DFT results

[HSE06] SbPO4 [Cm]: calculated direct band gap = 5.43 eV, volumetric mass density = 4.07 g/cm^3, E_hull (compound itself excluded from the hull) = 11 meV atom⁻¹; vs measured: SbPO4 (P21/m): density = 4.45 g/cm³ (X-ray density)
[HSE06+D3] TiSCl [Pmmn]: calculated direct band gap = 1.36 eV, volumetric mass density = 3.19 g/cm^3
[HSE06] TiZn2O4 [Cc]: calculated direct band gap = 3.77 eV; vs measured: TiZn2O4 (cubic inverse spinel, Fd-3m): optical gap = 3.56 eV (direct Tauc plot, phase assigned within multiphase powder, diffuse reflectance Tauc plot)
[HSE06] LaKGeS4 [P2_1]: calculated direct band gap = 3.54 eV; vs measured: band gap = 3.34 eV
[HSE06] Li2SbAsTe4 [R-3m]: calculated direct band gap = 1.11 eV
[HSE06] K2NiS2 [Ibam]: calculated direct band gap = 2.60 eV
[r²SCAN] Cd(SCN)2 [P21/c]: calculated direct band gap = 3.72 eV
[r²SCAN] NaSbO2 [C2/m]: calculated direct band gap = 1.43 eV